crystal  space group  system  theory  result  expt.
bcc wolfram  -  -  LAK  lattice constant a 3.200 Å  a = 3.158 Å (bcc, 293 K)
gamma-trisilicon tetranitride  Fd3̄m, #227  -  GGA-PBE  E_form -0.92 eV atom⁻¹  formation enthalpy = -776 kJ/mol (powder, oxide melt drop solution calorimetry)
thortveitite-type manganous pyrophosphate  C2/m, #12  -  r2SCAN+rVV10, with HSE06's ε∞  static dielectric constant κ 9.2  static permittivity = 7.34 (ceramic, microwave frequency)
Rb(H2SeO3)(HSeO3)  P212121  -  HSE  E_form -1.05 eV atom⁻¹  -
diaspore (aluminum oxide hydroxide)  -  -  r2SCAN, at 300 K with vibrations  volume per atom 7.4 A^3/atom  volume = 7.37 Å³/atom (diffraction)
AlB2-type hafnium diboride  P6/mmm, #191  at the r²SCAN equilibrium geometry  RPA  bulk elastic modulus 262 GPa  bulk modulus = 282 GPa (powder, radial X-ray diffraction under pressure)
trigonal LN  -  -  BEEF-vdW  C33 205 GPa; C44 41.5 GPa; C66 58.4 GPa  C33 = 245 GPa (single crystal, constant field), C44 = 59.5 GPa (trigonal ferroelectric, point group 3m, single crystal, 298 K, impedance spectroscopy resonance), C66 = 75 GPa (single crystal, constant electric field)
scheelite-type CaMoO4  I41/a  -  HSEsol  effective isotropic shear modulus μ 40.5 GPa; polycrystalline Young's modulus E 105 GPa; Poisson's ratio of a randomly oriented polycrystal 0.296; C11 153 GPa; C12 66.2 GPa; C13 50.1 GPa  shear modulus = 39.9 GPa (powellite, single crystal, 298 K, isotropic average), Young's modulus = 103 GPa, Poisson's ratio = 0.291 (293 K, Hill average from single-crystal elastic constants), C11 = 145 GPa (tetragonal 4/m, single crystal), C12 = 66 GPa (tetragonal 4/m, single crystal), C13 = 47 GPa (powellite, single crystal, 298 K)
LiH (lithium hydride)  Fm3̄m, #225  -  PBE+D3  E_form -0.50 eV atom⁻¹  formation enthalpy = -90 kJ/mol, or -0.466 eV/atom (cubic)
chalcopyrite cadmium silicon diarsenide  -  -  AM05  E_form -0.12 eV atom⁻¹  formation enthalpy = -74.5 kJ/mol, or -0.193 eV/atom
antiperovskite Ni₃MgC  -  -  revPBE  total magnetic moment per atom 0.00 μB per atom  -
tetragonal strontium molybdate(VI)  -  at the r²SCAN equilibrium geometry  an optimally tuned hybrid with spin-orbit coupling  computed band-gap energy 6.11 eV  -
CdI2-type magnesium diiodide  -  -  vdW-DF3-opt2  E_form -1.08 eV atom⁻¹  formation enthalpy = -364.1 kJ/mol (quoted from a thermochemical compilation)
AgYbGe  P6̄2m, #189  -  revTPSS  lattice constant a 7.006 Å; c 4.236 Å  a = 7.052, c = 4.139 Å (diffraction)
YCsTe₃O₈  R3̄, #148  at the r²SCAN equilibrium geometry  G₀W₀@r2SCAN  computed band-gap energy 5.35 eV  -
natisite-type TiLi₂GeO₅  -  -  RPBE  computed band-gap energy 3.52 eV  -
V₅Ge₃  I4/mcm, #140  -  BLYP  spin magnetic moment of V 0.00 μ_B  -
NbS2Cl2  C2/m  on the r2SCAN+rVV10 structure  an optimally tuned hybrid with spin-orbit coupling  computed minimum direct band gap 2.59 eV  -
cubic rubidium hexabromotellurate(IV)  -  -  HSE  computed minimum direct band gap 2.93 eV  -
Heusler Ni2HfAl  Fm-3m  -  r2SCANh  total magnetic moment per atom 0.00 μB per atom  -
vacancy-ordered double perovskite cesium hexabromotellurate  Fm3̄m, #225  -  LAK  computed band-gap energy 2.15 eV  optical gap = 1.9 eV (powder, absorption edge)
Ta₂K₃AsSe₁₁  Cc, #9  -  r2SCAN+D4  volume per atom 28.1 A^3/atom  volume = 27.78 Å³/atom (diffraction)
δ-Y2S3  P21/m  -  GGA-PBEsol  lattice constant a 10.098 Å; length of lattice vector b 3.979 Å; c 17.410 Å  -
UB₂ (uranium diboride)  P6/mmm, #191  -  r2SCAN-L  volume per atom 11.2 A^3/atom  volume = 11.28 Å³/atom (diffraction)